Relaxed structures from a DFT study of Ir on As's site in As2Se3 (C2/m)

They can include metastable forms and reference structures, such as a clean host or a free molecule. Learned potentials proposed many of the starting structures, and made any amorphous part.

A periodic cell (19 As, 1 Ir and 30 Se atoms), relaxed in DD-RSH-CAM:
50
Lattice="-0.8078 0 9.4708 6.8407 -9.333 0.0162 6.8407 9.333 0.0162" pbc="T T T"
Se 4.971 -1.736 0.152
Se 4.971 1.736 0.152
Se 5.018 -5.572 0.33
Se 11.844 0.001 0.339
Se 5.02 5.572 0.328
As 9.565 -3.734 1.308
As 2.741 -1.834 1.307
As 2.742 1.834 1.307
As 9.563 3.737 1.31
As 9.574 0.003 1.354
Se 7.062 -3.761 2.733
Se 7.062 -0.001 2.738
Se 7.059 3.759 2.731
Se 7.1 -7.47 2.757
Se 7.099 7.47 2.756
Se 3.462 -0.002 3.241
Se 3.477 -3.749 3.298
Se 10.258 -1.872 3.254
Se 10.256 1.87 3.252
Se 3.48 3.744 3.304
As 8.061 -5.618 4.114
As 8.009 -1.887 4.075
As 1.22 -0.001 4.089
As 8.007 1.884 4.073
As 8.059 5.615 4.11
As 4.811 -1.937 5.281
As 4.809 1.936 5.277
As 4.779 -5.618 5.389
As 11.63 -0.001 5.447
As 4.774 5.616 5.384
Se 9.406 -3.718 6.336
Se 9.409 3.717 6.336
Se 2.654 -1.773 6.379
Se 9.422 0 6.39
Se 2.653 1.77 6.379
Se 5.784 -3.742 6.704
Se 5.782 3.74 6.698
Se 5.758 -7.473 6.771
Se 5.511 -0.002 6.761
Se 5.757 7.471 6.768
Ir 3.379 -0.001 7.991
As 3.375 -3.736 8.174
As 10.194 -1.874 8.185
As 10.194 1.872 8.184
As 3.375 3.733 8.171
Se 7.912 -5.627 9.197
Se 7.9 -1.885 9.233
Se 1.202 -0.001 9.2
Se 7.899 1.879 9.232
Se 7.911 5.623 9.197

A periodic cell (19 As, 1 Ir and 30 Se atoms, charge -2), relaxed in DD-RSH-CAM with forces of up to 0.14 eV/Å left:
50
Lattice="-0.8078 0 9.4708 6.8407 -9.333 0.0162 6.8407 9.333 0.0162" pbc="T T T"
Se 4.991 -1.748 0.038
Se 5.01 1.748 0.085
Se 11.87 0.02 0.277
Se 5.043 5.538 0.292
Se 5.017 -5.692 0.37
As 2.765 1.861 1.194
As 9.564 3.741 1.238
As 2.79 -1.847 1.308
As 9.681 -3.568 1.44
As 9.631 -0.114 1.523
Se 7.064 -3.78 2.848
Se 7.102 -0.029 2.779
Se 7.083 3.736 2.816
Se 7.257 7.506 2.759
Se 7.189 -7.475 2.852
Se 10.488 -1.88 3.031
Se 3.581 -3.77 3.189
Se 3.642 -0.022 3.162
Se 10.284 1.798 3.326
Se 3.556 3.744 3.386
As 1.444 -0.012 4.099
As 8.043 1.904 4.148
As 8.23 5.636 4.118
As 8.128 -5.622 4.213
As 7.54 -1.874 4.339
As 5.128 -1.903 5.133
As 4.813 1.989 5.175
As 4.731 -5.616 5.308
As 11.498 0.01 5.431
As 4.7 5.627 5.386
Se 9.352 3.735 6.22
Se 2.684 1.751 6.278
Se 9.338 -3.726 6.357
Se 9.312 -0.041 6.438
Se 2.412 -1.81 6.534
Se 5.787 3.779 6.627
Se 5.724 -7.475 6.67
Se 5.761 -3.755 6.655
Se 5.532 -0.028 6.711
Se 5.676 7.498 6.767
Ir 3.384 0 7.926
As 3.267 -3.589 7.982
As 10.17 -1.817 8.155
As 3.338 3.768 8.183
As 10.168 1.887 8.3
Se 7.903 -5.742 9.115
Se 1.236 0.006 9.177
Se 7.875 1.926 9.201
Se 7.885 5.598 9.242
Se 7.893 -1.905 9.309

A periodic cell (19 As, 1 Ir and 30 Se atoms, charge +1, net moment 1 μB), relaxed in DD-RSH-CAM:
50
Lattice="-0.8078 0 9.4708 6.8407 -9.333 0.0162 6.8407 9.333 0.0162" pbc="T T T"
Se 4.986 1.746 0.146
Se 4.978 -1.738 0.159
Se 5.006 -5.557 0.333
Se 11.851 -0.003 0.341
Se 5.02 5.562 0.305
As 9.567 -3.727 1.313
As 2.744 -1.838 1.32
As 2.755 1.847 1.32
As 9.549 3.727 1.312
As 9.567 0.001 1.35
Se 7.122 -7.463 2.717
Se 7.068 -3.757 2.706
Se 7.045 -0.003 2.705
Se 7.044 3.75 2.696
Se 7.107 7.467 2.713
Se 3.449 -0.015 3.213
Se 10.229 1.882 3.229
Se 3.445 -3.748 3.287
Se 10.241 -1.865 3.254
Se 3.473 3.738 3.303
As 7.972 1.879 4.049
As 8.052 -5.612 4.102
As 7.982 -1.879 4.059
As 1.202 -0.003 4.067
As 8.029 5.606 4.09
As 4.825 -1.945 5.309
As 4.829 1.936 5.302
As 4.801 -5.618 5.416
As 4.796 5.621 5.398
As 11.666 0.004 5.462
Se 9.425 -3.711 6.334
Se 2.657 -1.772 6.387
Se 9.444 0.014 6.386
Se 2.661 1.757 6.372
Se 9.425 3.721 6.351
Se 5.781 -3.746 6.743
Se 5.78 3.742 6.73
Se 5.778 -7.466 6.794
Se 5.518 -0.011 6.785
Se 5.774 7.475 6.783
Ir 3.379 -0.004 8.009
As 3.355 -3.74 8.182
As 10.202 -1.873 8.183
As 10.201 1.866 8.191
As 3.369 3.733 8.167
Se 7.911 -5.627 9.22
Se 7.901 -1.901 9.236
Se 1.206 0.008 9.215
Se 7.898 1.878 9.229
Se 7.897 5.626 9.2

A periodic cell (19 As, 1 Ir and 30 Se atoms, charge +2, net moment 2 μB), relaxed in DD-RSH-CAM:
50
Lattice="-0.8078 0 9.4708 6.8407 -9.333 0.0162 6.8407 9.333 0.0162" pbc="T T T"
Se 4.989 -1.763 0.131
Se 4.991 1.767 0.122
Se 5.007 -5.549 0.321
Se 11.822 -0.002 0.344
Se 5.015 5.552 0.306
As 9.557 -3.714 1.326
As 2.761 -1.849 1.343
As 9.541 0.002 1.33
As 2.762 1.85 1.342
As 9.547 3.717 1.325
Se 7.128 -7.478 2.704
Se 7.053 -3.76 2.687
Se 7.004 -0.002 2.706
Se 7.037 3.755 2.678
Se 7.124 7.477 2.697
Se 10.218 -1.847 3.205
Se 10.209 1.856 3.192
Se 3.446 -3.757 3.273
Se 3.467 -0.011 3.277
Se 3.461 3.749 3.294
As 7.963 -1.88 4.038
As 7.952 1.879 4.031
As 8.033 -5.609 4.088
As 1.212 -0.003 4.077
As 8.021 5.604 4.075
As 4.839 -1.939 5.33
As 4.834 1.937 5.32
As 4.838 -5.616 5.42
As 4.821 5.617 5.403
As 11.685 0.004 5.465
Se 9.437 -3.723 6.323
Se 9.448 3.73 6.33
Se 2.668 -1.778 6.42
Se 9.448 0.008 6.377
Se 2.667 1.765 6.413
Se 5.791 -7.475 6.802
Se 5.779 -3.755 6.768
Se 5.537 -0.006 6.796
Se 5.772 3.755 6.753
Se 5.783 7.478 6.791
Ir 3.388 -0.005 8.022
As 3.347 -3.753 8.187
As 10.187 -1.864 8.173
As 10.186 1.862 8.178
As 3.352 3.75 8.179
Se 7.915 -5.673 9.241
Se 7.893 -1.929 9.211
Se 1.222 0.001 9.228
Se 7.891 1.913 9.205
Se 7.91 5.675 9.229

A periodic cell (20 As and 30 Se atoms), relaxed in HSE06:
50
Lattice="-0.8078 0 9.4708 6.8407 -9.333 0.0162 6.8407 9.333 0.0162" pbc="T T T"
Se 4.972 -5.583 0.307
Se 4.987 -1.854 0.282
Se 11.82 0.007 0.322
Se 5.002 1.873 0.272
Se 5.001 5.607 0.282
As 9.552 -3.713 1.335
As 2.699 -1.875 1.306
As 9.539 0.015 1.326
As 2.706 1.862 1.316
As 9.543 3.75 1.345
Se 7.127 -7.453 2.74
Se 7.119 -3.719 2.747
Se 7.091 7.48 2.745
Se 7.08 0.019 2.765
Se 7.07 3.747 2.752
Se 3.435 -3.735 3.185
Se 10.281 -1.831 3.224
Se 3.46 -0.005 3.234
Se 10.266 1.889 3.21
Se 3.47 3.752 3.247
As 8.086 -5.583 4.102
As 8.062 -1.85 4.099
As 1.232 0.012 4.077
As 8.046 1.887 4.094
As 8.047 5.614 4.076
As 4.804 -5.592 5.441
As 4.779 -1.865 5.427
As 11.622 0.008 5.437
As 4.739 1.883 5.389
As 4.744 5.602 5.395
Se 9.38 -3.708 6.315
Se 2.555 -1.862 6.294
Se 9.404 0.023 6.324
Se 2.536 1.877 6.302
Se 9.415 3.745 6.323
Se 5.734 3.748 6.727
Se 5.758 -7.457 6.765
Se 5.762 -3.729 6.782
Se 5.726 0.019 6.75
Se 5.732 7.48 6.755
As 3.317 -3.717 8.163
As 10.159 -1.855 8.191
As 3.313 0.021 8.166
As 10.134 1.883 8.194
As 3.325 3.746 8.184
Se 7.874 -5.594 9.249
Se 7.868 -1.881 9.232
Se 1.023 0.034 9.22
Se 7.86 1.872 9.199
Se 7.868 5.626 9.21
